Simulation summary

Formula, Space group, System, Method, Remark, Mean atomic volume [Å^3/atom], experiment
Co2NiCu3Sn6, R-3, at 4 GPa, HSE06, -, 17.0, -
monoclinic IrSrZn2, Cm, -, PBEsol, -, 21.6, -
orthorhombic CuP3Si2, Imm2, "biaxial ε_∥ = -2%, (100) plane", PET-OMAD-S (machine-learned potential), -, 17.3, -
rhombohedral MoO6TiV2, R3, -, r2SCAN, doubtful, 10.4, -
monoclinic HgNa2S2Se2Si, C2, -, PBEsol, -, 23.2, -
LaAuSe2, Pnnm, -4.5% biaxial strain in the (010) plane, HSE06, -, 27.9, -
cubic Pt3Rh, Pm-3m, -, PET-OMAD-S (machine-learned potential), -, 14.6, -
Ga2S3, C2/m, -, MACE-MPA-0+D3(BJ) (machine-learned potential), -, 22.3, "Ga2S3 (Cc): volume 21.34 Å³/atom (294 K, diffraction)"
Mg2C, Fm-3m, -1.5% biaxial strain in the (001) plane, BLYP, -, 13.3, -
tetragonal CCo3Ta8, P422, -, PBEsol, -, 14.5, -
rhombohedral GeSe3Zn, R-3, -, HSE06+D3(BJ), -, 21.2, -
orthorhombic AuPdRhZr, Pmmm, uniaxial strain ε = +1.6% along [010], r2SCAN, -, 16.4, -
orthorhombic ordered Hf0.5Zr0.5O2, Pmn21, uniaxial strain ε = -3% along [100], PET-OMAD-S (machine-learned potential), -, 9.7, -
tetragonal Ga6NbTi, P4/mmm, -, HSE06, -, 15.6, -
tetragonal BCo2SiY, I4mm, -, r2SCAN+rVV10, -, 12.7, -
rhombohedral ordered Ga0.5Al0.5N, R3m, "biaxial ε_∥ = +2%, (10-10) plane", r2SCAN, -, 11.2, -
orthorhombic TaW3, Cmcm, -, MACE-MPA-0 (machine-learned potential), -, 16.5, -
ZrRuSe, F-43m, -, AM05, -, 18.3, -
tetragonal CaO4Ru, I41/a, -, r2SCAN+rVV10, -, 12.7, -
tetragonal Cl4PdSr, I4/mcm, -, HSE06, -, 25.8, -
rhombohedral AsGa7N2P4, R3m, -, r2SCAN, -, 18.0, -
triclinic As2SSe5Sn3, P1, -, PET-OMat-S (machine-learned potential), -, 28.5, -
orthorhombic AgSn2Te3, Immm, -, HSE03, -, 29.1, -
orthorhombic In3MgNi2Sc4, Amm2, -, r2SCAN, -, 20.0, -
monoclinic AlAs2Ga3P2, Cm, -, HSE06, -, 21.6, -
rutile SnO2, P42/mnm, +2.4% uniaxial strain along [001], rigid-ion Morse (force field), -, 12.1, unstrained SnO2 (P42/mnm): volume 11.91 Å³/atom (diffraction)
tetragonal CdO3Sr2, I4/mmm, under 8 GPa, LDA, -, 14.2, -
orthorhombic CoGaHfNi, Imm2, -, PBEsol, -, 13.3, -
trigonal GaInN3Sc, P3m1, under 12 GPa, PET-MAD-S 1.6 (machine-learned potential), -, 10.5, -
rhombohedral F, R-3m, under 1 GPa, rVV10, doubtful: two programs disagree under rVV10, 12.5, -
gamma-GaSe, R3m, -, rev-vdW-DF2, -, 24.9, GaSe (P63/mmc): volume 24.24 Å³/atom (diffraction)
rock-salt SrTe, Fm-3m, -, r2SCAN, -, 37.8, -